Calculated properties

DFT (LDA) predicts that NpS<sub>2</sub> (space group P4/nmm) has a net magnetization of 1.16 Bohr magnetons per atom.
EV93 predicts that Fe<sub>6</sub>GaGe (space group P-6m2) (-3% biaxial strain in the (0001) plane) has a net magnetization of 1.67 Bohr magnetons per atom.
DFT (PBEsol) predicts that W<sub>3</sub>MoCu<sub>2</sub>Co<sub>10</sub> (space group P4/mmm) has a net magnetization of 0.14 Bohr magnetons per atom.
DFT (LDA) predicts that VReFe<sub>4</sub> (space group F-43m) (+2% biaxial strain in the (001) plane, other dimensions held) has a net magnetization of 0.53 Bohr magnetons per atom.
hybrid DFT (HSE06) gives Hf<sub>2</sub>MnCo<sub>3</sub> (space group P6<sub>3</sub>/mmc) (remark: not the ground state) a net magnetization of 1.01 Bohr magnetons per atom.
WC gives FeIr2Zn (space group P4/mmm) a net magnetization of 0.00 Bohr magnetons per atom.
DFT (LDA) predicts that RbMnP (space group P4/nmm) has a net magnetization of 0.00 Bohr magnetons per atom.
rSCAN gives Ti2Si2CrC5 (space group P3m1) a net magnetization of 0.20 Bohr magnetons per atom.
MS-PBEl gives BaLaMnO<sub>4</sub> (space group I4mm) a net magnetization of 0.57 Bohr magnetons per atom.
vdW-DF-cx predicts that CaLa<sub>2</sub>MnO<sub>6</sub> (space group R-3) has a net magnetization of 0.30 Bohr magnetons per atom.
DFT (LDA) predicts that VSTe (space group I212121) has a net magnetization of 0.32 Bohr magnetons per atom.
vdW-DF-cx gives VSe<sub>5</sub> (space group Cmcm) (spins ferromagnetic) a net magnetization of 0.16 Bohr magnetons per atom.
MS1 gives NiIn<sub>2</sub>SnO<sub>6</sub> (space group R3) a net magnetization of 0.20 Bohr magnetons per atom.
HSE12s predicts that orthorhombic Ti₂KF₇ (space group Cmmm) has a net magnetization of 0.20 Bohr magnetons per atom.
BLYP gives LaIrBiO6 (space group P-31c) a net magnetization of 0.11 Bohr magnetons per atom.
WC gives LaFe<sub>2</sub>Ga (space group P6<sub>3</sub>/mmc) (on the lattice of LaFe2Si) a net magnetization of 0.81 Bohr magnetons per atom.
OFR2 predicts that MnNi<sub>3</sub>Ga<sub>2</sub> (space group P-3m1) (spins parallel) has a net magnetization of 0.65 Bohr magnetons per atom.
hybrid DFT (HSE06) predicts that Mg3Mn3Se2Te4 (space group P3m1) has a net magnetization of 1.25 Bohr magnetons per atom.
DFT (PBEsol) gives Co<sub>3</sub>Al<sub>2</sub>Si (space group P4/mmm) (spins ferromagnetic) a net magnetization of 0.19 Bohr magnetons per atom.
DFT (PBEsol) predicts that CaRuPb<sub>2</sub>O<sub>6</sub> (space group R-3) (+1.5% uniaxial strain along [1-100]) has a net magnetization of 0.15 Bohr magnetons per atom.
hybrid DFT (HSE06) gives Cs<sub>2</sub>MoOBr<sub>5</sub> (space group I4mm) a net magnetization of 0.11 Bohr magnetons per atom.
optB88-vdW predicts that tetragonal Fe₄UC₄ (space group I4/m) has a net magnetization of 0.41 Bohr magnetons per atom.
hybrid DFT (HSE06) gives Ba<sub>2</sub>GdSbO<sub>6</sub> double perovskite a net magnetization of 0.70 Bohr magnetons per atom.
r2SCAN+rVV10 predicts that CrPt<sub>4</sub>CoP (space group P4/mmm) (on the lattice of CrPt4PdP) has a net magnetization of 0.77 Bohr magnetons per atom.
r2SCAN+rVV10 gives ferrous selenate (space group Cmcm) (remark: not the ground state) a net magnetization of 0.67 Bohr magnetons per atom.
DFT (PBEsol) predicts that Fe<sub>3</sub>Pd<sub>5</sub> (space group P4/mmm) (-2.4% uniaxial strain along [100], other dimensions held) has a net magnetization of 1.31 Bohr magnetons per atom.
optB88-vdW gives CaCrO3 (space group Pm-3m) (remark: not the ground state) a net magnetization of 0.39 Bohr magnetons per atom.
vdW-DF2 predicts that SnV<sub>2</sub>S<sub>5</sub>Te (space group P3m1) (+1.5% biaxial strain in the (0001) plane, other dimensions held) has a net magnetization of 0.22 Bohr magnetons per atom.
LAK predicts that ScBi<sub>2</sub>FeO<sub>6</sub> (space group R-3) (on the lattice of TiBi2FeO6) has a net magnetization of 0.50 Bohr magnetons per atom.
hybrid DFT (HSE06) predicts that V<sub>3</sub>GeO<sub>8</sub> (space group Immm) has a net magnetization of 0.25 Bohr magnetons per atom.
DFT (LDA) predicts that Mn<sub>2</sub>RuGaN (space group P4/mmm) has a net magnetization of 0.46 Bohr magnetons per atom.
DFT (PBEsol) gives B20-type manganese monogermanide (spins tetrahedral) a net magnetization of 0.00 Bohr magnetons per atom. When MnGe (cubic B20 (FeSi type), P213) is measured, the saturation moment per atom is 1 μB (ceramic, high-field magnetisation).